DFT results

crystal; symmetry; system; theory; mean atomic volume [Å3/atom]; measured
monoclinic perovskite BiScO3; -; -; HSE06; 13.8; BiScO3 (C2): volume = 13.73 Å³/atom (diffraction)
hexagonal Ir6Sn5B2; P-62m, no. 189; -; r2SCAN; 16.5; volume = 16.18 Å³/atom (diffraction)
tetragonal MgZnSe2; P-4m2, no. 115; -; r2SCAN+rVV10; 24.2; -
triclinic Ag2Te4O11; P-1, no. 2; -; HSE06; 13.3; -
spinel ZnGa2O4; Fd-3m, no. 227; -; r2SCAN+U; 10.3; -
Sb2Se2S; R-3m; -; vdW-DF3-opt2; 25.9; -
orthorhombic La2Ni; Pnma, no. 62; -; PBEsol; 25.3; -
hexagonal SrBi2O(BO3)2; P63/m, no. 176; -; r2SCAN; 13.0; -
monoclinic La2ZrO5; C2/c, no. 15; nonmagnetic calculation; r2SCAN; 15.3; -
tetragonal Ba3Sn2; P43212, no. 96; -; HSE06; 40.2; -
alpha-GaPO4; P3121, no. 152; -; r2SCAN+rVV10; 12.4; volume = 12.60 Å³/atom (173 K, diffraction)
orthorhombic LiSc2Te3; Immm, no. 71; -; r2SCAN; 25.6; -
monoclinic Th3BSe2; C2/m, no. 12; -; r2SCAN+rVV10; 25.1; -
cubic Mg2Ge3O8; P4332, no. 212; -; HSE06; 10.8; -
monoclinic LaCuS2; P21/c, no. 14; -; r2SCAN; 20.8; volume = 20.70 Å³/atom (diffraction)
rhombohedral La2NF; R-3m, no. 166; -; r2SCAN; 18.3; -